Simulation summary

DFT (r2SCAN) run on Cr2InC (P63/mmc, No. 194) finished: largest atomic moment = 2.07 μB, magnetisation = 0.00 T, size of the spin polarisation at Fermi level = 0.00 %, lead of parallel spins over the best other order = -147 meV per magnetic atom
DFT (r2SCAN) run on VCr3Ni3 (P21/m, No. 11) finished: largest atomic moment = 2.55 μB, magnetisation = 0.00 T, size of the spin polarisation at Fermi level = 0.00 %
DFT (r2SCAN) run on Ni2Cu3 (R-3m, No. 166) (remark: the magnetic order is undecided) finished: largest atomic moment = 0.71 μB, magnetisation = 0.00 T, size of the spin polarisation at Fermi level = 0.00 %, lead of parallel spins over the best other order = -2 meV per magnetic atom
r2SCAN+U run on Ti3SiO6 (P212121) finished: largest atomic moment = 0.98 μB, magnetisation = 0.00 T
DFT (PBEsol) run on NbCo3P2 (Pmmn, No. 59) (remark: the magnetic order is undecided) finished: largest atomic moment = 0.88 μB, magnetisation = 0.18 T, size of the spin polarisation at Fermi level = 9 %, lead of parallel spins over the best other order = 3 meV per magnetic atom
r2SCAN+U+rVV10 run on FeNbO2F4 (P-3, No. 147) (remark: the magnetic order is undecided) finished: largest atomic moment = 4.09 μB, magnetisation = 0.19 T, lead of parallel spins over the best other order = -93 meV per magnetic atom
r2SCAN+U run on cesium ferrate (Pnma, No. 62) (remark: the magnetic order is undecided) finished: largest atomic moment = 1.43 μB, magnetisation = 0.16 T, lead of parallel spins over the best other order = 0.0 meV per magnetic atom
HSE06+D3 run on AlWO5 (C2221, No. 20) finished: largest atomic moment = 0.55 μB, magnetisation = 0.00 T, lead of parallel spins over the best other order = -7 meV per magnetic atom
DFT (r2SCAN) run on Mn5Ge3 (Pbam, No. 55) finished: largest atomic moment = 3.72 μB, magnetisation = 0.00 T, size of the spin polarisation at Fermi level = 0.00 %, lead of parallel spins over the best other order = -6.8 meV per magnetic atom [expt.: Mn5Ge3 (P63/mcm): saturation magnetisation 1.343 T (bulk material); Mn5Ge3 (hexagonal Mn5Si3-type (D8_8), P63/mcm): ordered moment 2.35 μB (powder, for Mn, 50 K, vibrating sample magnetometry)]
r2SCAN+U run on BaNi2SiO6 (P-6c2, No. 188) finished: largest atomic moment = 1.62 μB, magnetisation = 0.00 T, lead of parallel spins over the best other order = -6 meV per magnetic atom
DFT (r2SCAN) run on W2Mo2Mn (C2/m) finished: largest atomic moment = 3.42 μB, magnetisation = 0.00 T, size of the spin polarisation at Fermi level = 0.00 %, lead of parallel spins over the best other order = -51 meV per magnetic atom
r2SCAN+U run on TiV2O6 (P-1, No. 2) (remark: the magnetic order is undecided) finished: largest atomic moment = 0.82 μB, magnetisation = 0.22 T, lead of parallel spins over the best other order = 0.0 meV per magnetic atom
r2SCAN+rVV10 run on Co5SiP2 (P4/nmm) (remark: the magnetic order is undecided) finished: largest atomic moment = 0.37 μB, magnetisation = 0.01 T, size of the spin polarisation at Fermi level = 5 %, lead of parallel spins over the best other order = -3 meV per magnetic atom
r2SCAN+U run on lanthanum nickel manganite (P21/m, No. 11) finished: largest atomic moment = 2.70 μB, magnetisation = 0.00 T, lead of parallel spins over the best other order = -7 meV per magnetic atom [expt.: La2NiMnO6 (double perovskite): ordered moment 3 μB (ceramic, for Mn, neutron diffraction); La2NiMnO6 (double perovskite, P21/c): saturation moment per atom 0.496 μB (ceramic, low temperature)]
DFT (r2SCAN) run on Sc2CrN3 (P-3m1) finished: largest atomic moment = 2.33 μB, magnetisation = 0.00 T, lead of parallel spins over the best other order = -124 meV per magnetic atom
DFT (r2SCAN) run on Mn4Ni2PdCu9 (P4/mmm) finished: largest atomic moment = 3.85 μB, magnetisation = 0.00 T, size of the spin polarisation at Fermi level = 0.00 %, lead of parallel spins over the best other order = -77 meV per magnetic atom